DFT results

Ti3VN4 (Pm-3m, #221)
functional: DFT (r2SCAN)
largest atomic magnetic moment: 1.54 μB
magnetization: 0.00 T
modulus of the electron spin polarization P(EF): 0.0 %
magnetic energy difference ΔE = E_other − EFM (lowest-energy other order): -223 meV per magnetic atom

Rh2MnAl (Fm-3m)
functional: r²SCAN+rVV10
largest atomic magnetic moment: 3.86 μB
magnetization: 0.00 T
modulus of the electron spin polarization P(EF): 0.0 %
magnetic energy difference ΔE = E_other − EFM (lowest-energy other order): -18 meV per magnetic atom

UWCN (Pnma, #62)
functional: DFT (r2SCAN)
remark: the magnetic order is undecided
largest atomic magnetic moment: 1.09 μB
magnetization: 0.00 T
modulus of the electron spin polarization P(EF): 0.0 %
magnetic energy difference ΔE = E_other − EFM (lowest-energy other order): -2 meV per magnetic atom

RbFeSiO4 (P63)
functional: DFT (PBE)
largest atomic magnetic moment: 3.57 μB
magnetization: 0.00 T
magnetic energy difference ΔE = E_other − EFM (lowest-energy other order): -28.6 meV per magnetic atom

ScCo2As (Fm-3m, #225)
functional: DFT (r2SCAN)
largest atomic magnetic moment: 1.23 μB
magnetization: 0.45 T
modulus of the electron spin polarization P(EF): 100 %
magnetic energy difference ΔE = E_other − EFM (lowest-energy other order): 159 meV per magnetic atom

Li3Mn4Co5Ge4 (P-43m, #215)
functional: DFT (PBE)
largest atomic magnetic moment: 2.99 μB
magnetization: 0.89 T
modulus of the electron spin polarization P(EF): 29 %
magnetic energy difference ΔE = E_other − EFM (lowest-energy other order): 79 meV per magnetic atom

double perovskite La2CoMnO6 (P2_1/c, #14)
functional: DFT (PBE)
largest atomic magnetic moment: 2.55 μB
magnetization: 0.59 T
modulus of the electron spin polarization P(EF): 100 %
magnetic energy difference ΔE = E_other − EFM (lowest-energy other order): 3 meV per magnetic atom
measured: saturation moment per atom 0.568 μB (powder, 5 K, vibrating-sample magnetometry at 5 T)

CsCoO2 (C2/c, #15)
functional: r²SCAN+U
largest atomic magnetic moment: 2.70 μB
magnetization: 0.00 T
magnetic energy difference ΔE = E_other − EFM (lowest-energy other order): -211 meV per magnetic atom
measured: CsCoO2 (Cmce): ordered moment 2.628 μB (for Co, 300 K, neutron powder diffraction)

VF2 (Pbcn, #60)
functional: r²SCAN+U+rVV10
largest atomic magnetic moment: 2.27 μB
magnetization: 0.00 T
magnetic energy difference ΔE = E_other − EFM (lowest-energy other order): -8 meV per magnetic atom

Cm2Mo3Si4 (P2_1/c, #14)
functional: DFT (r2SCAN)
largest atomic magnetic moment: 6.68 μB
magnetization: 1.00 T
modulus of the electron spin polarization P(EF): 5 %
magnetic energy difference ΔE = E_other − EFM (lowest-energy other order): 14 meV per magnetic atom

BaVTe3 (P6_3/mmc, #194)
functional: DFT (PBE)
largest atomic magnetic moment: 1.58 μB
magnetization: 0.09 T
modulus of the electron spin polarization P(EF): 38 %
magnetic energy difference ΔE = E_other − EFM (lowest-energy other order): 38 meV per magnetic atom

Hg2NiWO6 (P312, #149)
functional: r²SCAN+U
remark: the magnetic order is undecided
largest atomic magnetic moment: 1.68 μB
magnetization: 0.08 T
magnetic energy difference ΔE = E_other − EFM (lowest-energy other order): 0.0 meV per magnetic atom

K2CoS2 (Ibam)
functional: DFT (r2SCAN)
largest atomic magnetic moment: 2.25 μB
magnetization: 0.00 T
magnetic energy difference ΔE = E_other − EFM (lowest-energy other order): -112 meV per magnetic atom

K4CrS3 (Cc, #9)
functional: DFT (r2SCAN)
largest atomic magnetic moment: 3.17 μB
magnetization: 0.00 T
magnetic energy difference ΔE = E_other − EFM (lowest-energy other order): -3 meV per magnetic atom

FeCr3S6 (P31m, #157)
functional: DFT (r2SCAN)
remark: the magnetic order is undecided
largest atomic magnetic moment: 3.38 μB
magnetization: 0.25 T
magnetic energy difference ΔE = E_other − EFM (lowest-energy other order): -96 meV per magnetic atom

Lu2Fe3Si (P63/mmc)
functional: DFT (r2SCAN)
largest atomic magnetic moment: 2.43 μB
magnetization: 0.00 T
modulus of the electron spin polarization P(EF): 0.0 %
magnetic energy difference ΔE = E_other − EFM (lowest-energy other order): -87 meV per magnetic atom

BaMnO2 (Cmcm)
functional: r²SCAN+rVV10
largest atomic magnetic moment: 2.41 μB
magnetization: 0.00 T
magnetic energy difference ΔE = E_other − EFM (lowest-energy other order): -97.2 meV per magnetic atom

Gd2MoO6 (Ccce, #68)
functional: r²SCAN+rVV10
largest atomic magnetic moment: 6.84 μB
magnetization: 0.00 T
magnetic energy difference ΔE = E_other − EFM (lowest-energy other order): -4 meV per magnetic atom

Ba2Sr2NiO5 (R-3m)
functional: r²SCAN+U
largest atomic magnetic moment: 1.69 μB
magnetization: 0.14 T
magnetic energy difference ΔE = E_other − EFM (lowest-energy other order): 0.0 meV per magnetic atom

Cs2KPbF6 (Fm-3m)
functional: DFT (r2SCAN)
largest atomic magnetic moment: 0.17 μB
magnetization: 0.00 T
magnetic energy difference ΔE = E_other − EFM (lowest-energy other order): -1 meV per magnetic atom

Mn2O3 (Pmma, #51)
functional: DFT (r2SCAN)
largest atomic magnetic moment: 3.85 μB
magnetization: 0.00 T
modulus of the electron spin polarization P(EF): 0.0 %
magnetic energy difference ΔE = E_other − EFM (lowest-energy other order): -58 meV per magnetic atom
measured: Mn2O3 (Pbca): ordered moment 3.3 μB (for Mn, 2 K, neutron powder diffraction)

Heusler Au2MnIn
functional: DFT (r2SCAN)
largest atomic magnetic moment: 4.26 μB
magnetization: 0.69 T
modulus of the electron spin polarization P(EF): 31 %
magnetic energy difference ΔE = E_other − EFM (lowest-energy other order): 13 meV per magnetic atom

Ta2Mn2Fe (I4/mmm, #139)
functional: DFT (r2SCAN)
largest atomic magnetic moment: 3.49 μB
magnetization: 0.00 T
modulus of the electron spin polarization P(EF): 0.0 %
magnetic energy difference ΔE = E_other − EFM (lowest-energy other order): -107.8 meV per magnetic atom

KV3O5 (P-1, #2)
functional: r²SCAN+U
largest atomic magnetic moment: 1.52 μB
magnetization: 0.00 T
magnetic energy difference ΔE = E_other − EFM (lowest-energy other order): -25.8 meV per magnetic atom

AgPdF6 (P-1, #2)
functional: DFT (r2SCAN)
largest atomic magnetic moment: 0.55 μB
magnetization: 0.00 T
magnetic energy difference ΔE = E_other − EFM (lowest-energy other order): -1 meV per magnetic atom

CoCl2 (P-3m1, #164)
functional: r²SCAN+rVV10
largest atomic magnetic moment: 2.57 μB
magnetization: 0.30 T
magnetic energy difference ΔE = E_other − EFM (lowest-energy other order): -34 meV per magnetic atom
measured: CoCl2 (rhombohedral, R-3m): ordered moment 3 μB (for Co, neutron diffraction)

KUS2 (R-3m, #166)
functional: r²SCANh
largest atomic magnetic moment: 2.71 μB
magnetization: 0.31 T
magnetic energy difference ΔE = E_other − EFM (lowest-energy other order): 0.0 meV per magnetic atom

Na4CoS4 (P-421c)
functional: DFT (r2SCAN)
largest atomic magnetic moment: 2.73 μB
magnetization: 0.00 T
magnetic energy difference ΔE = E_other − EFM (lowest-energy other order): -26 meV per magnetic atom

MoTcCl7 (C2/m)
functional: r²SCAN+rVV10
largest atomic magnetic moment: 1.87 μB
magnetization: 0.00 T

NaAgZr2F11 (P-1, #2)
functional: DFT (PBE)
largest atomic magnetic moment: 0.57 μB
magnetization: 0.05 T
magnetic energy difference ΔE = E_other − EFM (lowest-energy other order): 0.0 meV per magnetic atom

Th3P4-type Np3As4
functional: DFT (PBE)
largest atomic magnetic moment: 3.06 μB
magnetization: 0.69 T
modulus of the electron spin polarization P(EF): 86 %
magnetic energy difference ΔE = E_other − EFM (lowest-energy other order): 28 meV per magnetic atom
measured: ordered moment 1.7 μB (for Np, 0 K, Mössbauer spectroscopy), saturation moment per atom 0.57 μB (magnetization)

Ba2CrRuO6 (P-3m1, #164)
functional: DFT (r2SCAN)
largest atomic magnetic moment: 2.16 μB
magnetization: 0.00 T
magnetic energy difference ΔE = E_other − EFM (lowest-energy other order): -301 meV per magnetic atom